Computed values

When a nanosheet of WSSe [P3m1, trigonal] (2-layer-thick film) is calculated with PBE, the computed E_gap is 1.19 eV. In experiments on WSSe (P3m1), the optical gap is 1.84 eV (film, 1 layer, photoluminescence band centre).
When CuAl₃(10-10) [P-3m1, trigonal] (7.2 Å thick film) is calculated with PBE+D3(BJ), the work function φ is 4.12 eV.
When a phosphorus atom occupying a tellurium lattice site (site 2 of 3) in PtSTe [Cm, monoclinic] (1 out of 12) is calculated with PBE, the mean density of states in a window of roughly ±0.4 eV centred on EF is 0.262 states/eV per atom.
We ran LAK on AlB₃N₄(11-20) [P3m1, trigonal] (6.8 Å thick film) and found that its ionisation energy is 5.58 eV.
We ran r2SCAN on a scandium atom occupying a zirconium lattice site in Zr₃CN [R-3, rhombohedral] (1 out of 18) and found that its ΔE_sub is 0.25 eV.
We ran AM05 on Ta₂HfNbCo₆Ga₂ [P3m1, trigonal] and found that its volume is 12.9 Å^3/atom.
We ran LDA on GeSi₄C(010) [Cm, monoclinic] (3.6 Å thick film) and found that its ionisation energy is 5.26 eV.
We ran r2SCAN on the (10-10) surface of Ni2In3 [P-3m1] (3.8 Å film) and found that its work function φ is 4.30 eV.